At the r2SCAN level, BaAl2TiO6 [#123] shows a directionally averaged hole effective mass (harmonic mean) of 1.890 m_0.
According to PBE, HgSiN2 [#156] (+1.2% biaxial strain in the (11-20) plane) has an average volume per atom of 12.8 Å³/atom.
At the PBE level, CdMnS2 [Cm] shows a CBM effective mass of 0.24 m_0.
At the PBE+U level, Sr3Ir2MnO9 [#186] shows a formation enthalpy of -2.14 eV per atom.
According to PBEsol, CdZn2O3 [Cm] (+3% uniaxial strain along [100]) has a lattice constant a of 12.53 Å, a unit-cell parameter b of 3.302 Å, a unit-cell edge length c of 7.963 Å, a mass density of 6.066 g/cm³, a mean nearest-neighbor separation of 2.007 Å and a shortest Zn–neighbor distance in the first coordination shell of 1.952 Å.
According to PBEsol, ScBa2NbO6 [#123] (remark: without LO-TO splitting) has a top zone-centre optical mode of 731 cm-1.
According to PBE+D3(BJ), W2Re2S7Se [#156] has a mass density of 8.305 g/cm³, a mean nearest-neighbor separation of 2.409 Å, a lattice constant a of 3.151 Å, a unit-cell edge length c of 24.27 Å and an average nearest-neighbor distance at the 6-coordinate W site of 2.408 Å.
At the PBE level, AgO [#131] shows a lowest optical phonon frequency at Γ (imaginary shown as negative) of 112.0 cm-1.
According to PET-MAD-S 1.6 (machine-learned potential), Sc2In3AlN6 [#38] has a lowest optical phonon frequency at Γ (imaginary shown as negative) of -223.6 cm-1.
At the PBE level, MnP-type NiGe (-2.25% uniaxial strain along [100]) shows an average DOS within approximately ±0.2 eV of the Fermi level of 0.334 states/eV per atom, an E(ε) − E(0) of 3.367 meV/atom and a uniaxial tensile stress (negative in compression) of -2.951 GPa.
At the PBEsol+D3(BJ)+SOC level, AuCu3Sn4 [P2/m] (+1.5% biaxial strain in the (001) plane) shows a calculated bandgap of 0.00 eV.
At the PBE+U level, NaBaTiBiO6 [#216] (remark: doubtful) shows a directionally averaged hole effective mass (harmonic mean) of 1.318 m_0.
According to PBEsol+D3, S [#154] has an average volume per atom of 21.6 Å³/atom. In the lab, S (Fddd) shows a volume of 25.52 Å³/atom (diffraction).
At the r2SCAN level, CoCr2O4 [#216] (-2.25% biaxial strain in the (111) plane) shows a magnetization M of 0.86 Bohr magnetons per atom. Experiment gives unstrained CoCr2O4 (normal cubic spinel, Fd-3m) a saturation moment per atom of 0.01143 μB (single crystal, magnetometry).
According to MACE-MPA-0 (machine-learned potential), ordered Ta0.25Nb0.75N [#187] has a bulk modulus B of 347 GPa.
According to PBEsol, rock-salt YN [#225] has a polycrystalline P-wave velocity of 7.573 km/s, a transverse acoustic velocity v_T in polycrystalline form of 4.641 km/s and a Debye temperature Θ_D from the average sound velocity of 628.4 K.
At the PBEsol level, TaNS [#12] shows a formation enthalpy of -0.83 eV per atom.
According to MACE-MPA-0+D3(BJ) (machine-learned potential), ordered Ge0.75Si0.25O2 [#12] has a formation enthalpy of -2.13 eV per atom.
According to rev-vdW-DF2, CuSnO2 [#99] (+1% biaxial strain in the (001) plane, other dimensions held) has a mean nearest-neighbor separation of 2.039 Å, a shortest Cu–neighbor distance in the first coordination shell of 1.962 Å and a longest Cu–neighbour distance in the first coordination sphere of 1.962 Å.
According to MACE-MPA-0 (machine-learned potential), Ti2CoAl3 [Pmm2] has an average volume per atom of 14.8 Å³/atom.
At the PBEsol level, D022 TiAl3 (-1.5% biaxial strain in the (001) plane) shows a relative change in the (001) interplanar spacing of 0.645 %.
At the PBE level, NdS [#225] shows a mass density of 6.056 g/cm³, a mean nearest-neighbor separation of 2.891 Å, a lattice constant a of 5.782 Å and an average nearest-neighbor distance at the 6-coordinate S site of 2.891 Å. Experiment gives it a density of 6.36 g/cm³ (cubic) and a = 5.69 Å.
According to PET-OMat-S (machine-learned potential), W3Ni [Pm-3m] has a formation enthalpy of 0.18 eV per atom.
At the PBEsol level, ε-CoSi (+3.6% biaxial strain in the (001) plane, other dimensions held) shows a lowest optical phonon frequency at Γ (imaginary shown as negative) of 154.7 cm-1.